Computed values

| compound | space group | system | theory | remark | result | measured |
|---|---|---|---|---|---|---|
| GeS3SeSn | Ima2 | +3% (001) biaxial strain | DFT (PBEsol) | - | elastic strain energy 10.62 meV per atom; mean in-plane stress (negative in compression) 2.519 GPa | - |
| WCo2 | P-3m1 | - | PET-OMat-S (machine-learned potential) | - | V/N 13 A^3/atom | - |
| OSTa | Cmmm | - | PW91 | - | theoretical energy band gap 0.0 eV | - |
| InNSr | P4_2/mmc | - | DFT (PBE) | - | formation energy per atom -0.2 eV per atom | - |
| NaCl-type niobium carbide | - | same cell size and shape as NbN | DFT (PBEsol) | - | electronic DOS in a window of about ±0.2 eV centered on the Fermi energy 0.342 states/eV per atom; mean magnitude of the group velocity on the Fermi surface 8.523 10⁵ m/s; Voigt–Reuss–Hill shear modulus 239.8 GPa; Young's modulus (Voigt–Reuss–Hill average) 597.2 GPa; single-crystal elastic constant C11 874.7 GPa; single-crystal elastic constant C12 148.8 GPa | unstrained NbC (B1, Fm-3m): shear modulus = 188 GPa (300 K); unstrained NbC (Fm-3m): Young's modulus = 580 GPa; unstrained NbC (rock salt, Fm-3m): C11 = 620 GPa (single crystal), C12 = 200 GPa (single crystal) |
| Al2GaP3 | Cmc2_1 | ordered Cmc21 structure with 56% unlike-atom pairs | PBE+D3(BJ) | doubtful: it includes the strain energy of another functional's geometry | formation energy per atom -0.5 eV per atom | - |
| Ge3Sn5 | Cm | ordered Cm structure with 62% unlike-atom pairs | MACE-MPA-0 (machine-learned potential) | - | energy measured from that of the Cm ordering with an unlike-pair fraction of 75% 7.946 meV per atom | - |
| Ga11La5Ni6 | Cmmm | - | DFT (PBE) | - | highest spin moment of any atom 0.000 Bohr magnetons | - |
| CrTaN2 | P4/mmm | - | SevenNet-0 (machine-learned potential) | - | Voigt–Reuss–Hill shear modulus 52.47 GPa; Young's modulus (Voigt–Reuss–Hill average) 150.2 GPa; single-crystal elastic constant C11 436.6 GPa; single-crystal elastic constant C12 424.5 GPa; single-crystal elastic constant C13 218.7 GPa; single-crystal elastic constant C33 663.6 GPa | - |
| Ge2Si | Imm2 | - | PET-OMAD-S (machine-learned potential) | - | bulk elastic modulus 71 GPa | - |
| HfNb3Si4 | Pmm2 | - | DFT (PBE) | - | V/N 16 A^3/atom | - |
| PtSi8Ti6Zr | Pm | +2.25% axial strain in the [001] direction | r2SCAN meta-GGA | - | a 4.998 Å; unit-cell parameter b 3.653 Å; c 13.41 Å; theoretical density 5.414 g cm⁻³; mean nearest-neighbor separation 2.484 Å; distance from silicon to the closest atom in its first coordination shell 2.393 Å | - |
| hcp rhenium | P6_3/mmc | - | DFT (PBE) | - | a 2.772 Å; c 4.487 Å; theoretical density 20.71 g cm⁻³; mean nearest-neighbor separation 2.756 Å | a = 2.76, c = 4.458 Å (hexagonal), density = 21010 kg/m³, or 21.01 g/cm³ (hcp) |
| CoPtSi2 | Pmc2_1 | - | DFT (PBE) | - | a 3.395 Å; unit-cell parameter b 5.960 Å; c 5.320 Å; theoretical density 9.569 g cm⁻³; mean nearest-neighbor separation 2.309 Å; distance from cobalt to the closest atom in its first coordination shell 2.278 Å | - |
| Ir3O8Rh | Cmmm | strained +3.38% in shear between [001] and [010] | DFT (PBEsol) | - | mean nearest-neighbor separation 1.954 Å; distance from rhodium to the closest atom in its first coordination shell 1.965 Å; maximum first-shell bond length around rhodium 1.989 Å | - |
| cesium iodide (CsI) | Fm-3m | - | r2SCAN meta-GGA | - | V/N 59 A^3/atom | CsI (Pm-3m): volume = 47.62 Å³/atom (diffraction) |